Simulation summary

According to r2SCAN+rVV10+SOC, Hf2PbC [P63/mmc] has a density of states within about 0.2 eV of the Fermi level of 0.357 states/eV per atom.

At the DFT (r2SCAN) level, a selenium atom occupying a tellurium lattice site (Se_Te) (next to 3 Ge and 3 Sc) in a sheet of ScGeTe₃ (1 in 12) shows a density of states within about 0.4 eV of the Fermi level of 0.404 states/eV per atom.

At the hybrid DFT (HSE06) level, a bismuth atom occupying a tellurium lattice site (Bi_Te) (next to 4 Hg) in MgCd₂Hg₂Te₅ [F222, No. 22] (1 in 15) shows a calculated widest gap near the Fermi level of 0.575 eV and a calculated gap between filled and empty levels of 0.000 eV.

According to r2SCAN+D3(BJ)-ATM, a (101)-oriented surface of Rh₅Zn [P4/mmm, No. 123] (13.1 Å film) has a density of states within about 0.2 eV of the Fermi level of 1.351 states/eV per atom.

According to DFT-PBEsol, ScTi₂Ir₉ [P4/mmm, No. 123] has a density of states within about 0.4 eV of the Fermi level of 0.828 states/eV per atom, a shear modulus (Hill average) of 164.1 GPa, a Young's modulus (Hill average) of 417.6 GPa, an elastic constant C11 of 441.5 GPa, an elastic constant C12 of 238.8 GPa and an elastic constant C13 of 237.9 GPa.

At the hybrid DFT (HSE06) level, a (010) slab of TaPd₆Cu₅ (about 12 Å thick ({110} on the underlying tetragonal axes)) shows a density of states within about 0.2 eV of the Fermi level of 0.243 states/eV per atom.

At the DFT-PBEsol level, Ti₃PN [Cmcm, No. 63] shows an elastic Debye temperature of 712.8 K.

According to PBEsol+SOC, perovskite CuSeO3 [Pnma] has a largest spin moment on one atom of 0.578 μB and a largest orbital moment on one atom, in size of 0.057 μB. In experiments on CuSeO3 (P21/c), the ordered moment is 0.73 μB (for Cu, the larger of two copper sites' moments, at 1.5 K, by neutron diffraction, on a powder and a single crystal).

According to r2SCAN+D3(BJ), WSnS₄ [C2/m, No. 12] has a calculated band gap of 0.00 eV.

According to r2SCAN+D4, the (010) surface of CsTlF2 [C2/m] (8.3 Å film) has a calculated smallest direct gap of 4.457 eV.

According to optB86b-vdW, PtSn4-type IrSn₄ (remark: doubtful) has a density of states within about 0.2 eV of the Fermi level of 0.391 states/eV per atom.

According to hybrid DFT (HSE06), a (100)-oriented surface of BaZrN₂ [P4/nmm, No. 129] (8.3 Å film) has a calculated smallest direct gap of 2.299 eV. In experiments on bulk BaZrN2 (P4/nmm), the smallest direct gap is 1.99 eV (298 K, diffuse reflectance).

According to r2SCAN+SOC, an antimony atom occupying an arsenic lattice site (Sb_As) in InB₂P₂As [P3m1, No. 156] (1 in 4) has a density of states within about 0.4 eV of the Fermi level of 0.122 states/eV per atom.

According to rVV10, a freestanding sheet of SnPtO₄ [C2/m, No. 12] (1 layer) has an energy of formation of -1.03 eV/atom.

According to DFT-PBEsol, a (110)-oriented surface of ZrCo₂Al [Fm-3m, No. 225] (6.4 Å film) has a net moment of 0.00 μB/atom.

At the DFT-PBEsol level, a (110)-oriented surface of ZrTi₂V₂N₅ [I4/mmm, No. 139] (8.5 Å film) shows a density of states within about 0.2 eV of the Fermi level of 0.596 states/eV per atom.

According to DFT-PBEsol, a (001)-oriented surface of Ba₃SnCl₂ [Immm, No. 71] (13.7 Å film) has a surface energy of 0.23 J/m2.

At the PET-OMat-S+D3(BJ) (machine-learned potential) level, a zinc atom occupying a gallium lattice site (Zn_Ga) in In₃Ga₂P₂Sb₃ [C2, No. 5] (1 in 6) shows a substitution energy of 0.43 eV.

According to hybrid DFT (HSE06), Sc6Zn5Si [Cmmm] has a density of states within about 0.4 eV of the Fermi level of 0.495 states/eV per atom.

At the DFT-PBEsol level, Mg₄Ga₂N [I4₁/amd, No. 141] shows a volume of 16.1 Å³/atom.

At the r2SCAN+rVV10 level, Ge substituting for N (site 5 of 6) in BaN6 [P21/m] (1 in 48) (remark: doubtful: this method may have relaxed the cell to another structure than the given one) shows a substitution energy of 3.97 eV.

According to DFT-PBEsol, Ti3InO [Cmcm] has an energy of formation of -1.26 eV/atom.

According to rVV10, PtNi2Cu3Al6 [I4mm] has a density of states within about 0.4 eV of the Fermi level of 0.271 states/eV per atom.

According to hybrid DFT (HSE06), Au₃In₄Sb₂ [Immm, No. 71] (remark: doubtful: it includes the strain energy of another functional's geometry) has an energy of formation of -0.16 eV/atom.